Task: estimate the HSE06@PBE result for ordered In0.5Ga0.5Se in R3m.
Answer: theoretical energy band gap 0.95 eV

Q: What does revPBE give for a (100) thin film of MgAg3 (thickness ≈ 8 Å, Zn substituted for the outermost Mg)?
A: The theoretical energy band gap is 0.00 eV.

Q: What does HSE give for Cd3S2Se in P3m1?
A: The theoretical energy band gap is 1.66 eV.

Q: What does HSE06@PBE give for Sb2Se2Te in R3m (remark: doubtful: the step to a band edge, which was taken from another method's bands, may not hold here)?
A: The theoretical energy band gap is 0.21 eV.

Q: What does HSE06+D3(BJ) give for AlN in Fm-3m?
A: The theoretical energy band gap is 6.02 eV.
When AlN (2H, P63mc) is measured, the band gap is 6.2 eV (direct).

Task: estimate the r2SCAN+rVV10 result for Mg4Cd4S4TeSe3 in Imm2.
Answer: theoretical energy band gap 1.74 eV

Q: What does GGA-PBE give for PdPb2(101) in I4/mcm (11.3 Å thick layer)?
A: The theoretical energy band gap is 0.00 eV.
In the lab, bulk PdPb2 (I4/mcm) shows a band gap of 0 eV (a metal, no gap).

Task: estimate the GLLB-SC result for a freestanding sheet of gamma-GaSe in R3m (number of layers: 1).
Answer: theoretical energy band gap 3.30 eV
Experimentally, GaSe (R3m) has a band gap of 3.0 eV (film, doped, 2 layers, 77 K, Scanning tunnelling spectroscopy).

Task: estimate the revPBE result for Cs2AgCuO2(010) in C2/m (8.9 Å thick layer).
Answer: theoretical energy band gap 1.09 eV

Q: What does WC give for SnGeSi4 in Cm?
A: The theoretical energy band gap is 0.27 eV.

Task: estimate the PBEsol+D3 result for Ga3PSb2 in I-4m2.
Answer: theoretical energy band gap 0.00 eV

Task: estimate the HSE06@PBE result for monoclinic HfO2(010) (5.2 Å thick layer).
Answer: theoretical energy band gap 3.43 eV
In experiments on bulk HfO2 (monoclinic, P21/c), the band gap is 5.7 eV.

Task: estimate the HSE result for a freestanding sheet of rhombohedral Sb2Se3 (2 ML) (remark: doubtful: the step to a band edge, which was taken from another method's bands, may not hold here).
Answer: theoretical energy band gap 0.51 eV
In the lab, bulk Sb2Se3 (phase not stated) shows a band gap of 1.2 eV (direct, approximate value).

Task: estimate the rSCAN result for the (110) surface of BeCo in Pm-3m (7.3 Å film).
Answer: theoretical energy band gap 0.00 eV

Q: What does PBE0 give for Cs3AgO in P63/mmc?
A: The theoretical energy band gap is 2.98 eV.

Q: What does GGA-PBEsol give for C11b MoGe2(001) (12.3 Å thick layer)?
A: The theoretical energy band gap is 0.00 eV.
Experiment gives bulk MoGe2 (phase not stated) a band gap of 0 eV (metallic, no gap).

Q: What does LDA give for a freestanding sheet of RhAsI in P3m1 (3 ML)?
A: The theoretical energy band gap is 0.00 eV.

Q: What does GGA-PBE give for ordered W0.5Mo0.5Te2 in Pm?
A: The theoretical energy band gap is 0.00 eV.

Task: estimate the HSE06@PBE result for a freestanding sheet of HfSSe in P3m1 (5 ML) (remark: doubtful: the k-mesh, or the interpolation on it, may be too coarse).
Answer: theoretical energy band gap 1.31 eV

Q: What does GGA-PBEsol give for the (100) surface of ZrGa3 in I4/mmm (5.8 Å film)?
A: The theoretical energy band gap is 0.00 eV.

Task: estimate the GGA-PBEsol result for AlBNSb(11-20) in P3m1 (3.4 Å thick layer).
Answer: theoretical energy band gap 1.71 eV

Task: estimate the HSE06@PBE result for AlTaO4 in I41md.
Answer: theoretical energy band gap 4.60 eV

Task: estimate the HSE06@PBE result for CaHfO2F2(11-20) in R3m (3.7 Å thick layer).
Answer: theoretical energy band gap 5.77 eV

Q: What does optB88-vdW give for the (001) surface of RhSn in P213 (7.6 Å film)?
A: The theoretical energy band gap is 0.00 eV.